DFT results

zincblende boron monophosphide (space group F-43m, cubic)
functional: r²SCAN
shear modulus: 174 GPa
Young's modulus: 388 GPa
experiment: shear modulus 136 GPa, Young's modulus 362 GPa (polycrystal, nanoindentation)

(1 1 0) K$_{3}$Bi$_{2}$As$_{3}$O$_{12}$ surface (space group C2/c, monoclinic)
functional: r²SCAN
surface energy: 0.5 J/m2

BaAg (space group Cmcm)
functional: PBEsol
net magnetic moment: 0.0 μB/atom

dicopper sulfide (space group P4$_{3}$2$_{1}$2, tetragonal)
functional: r2SCAN+rVV10
formation energy: -0.2 eV/atom
experiment: Cu2S (α): formation enthalpy -79.5 kJ/mol (298.15 K)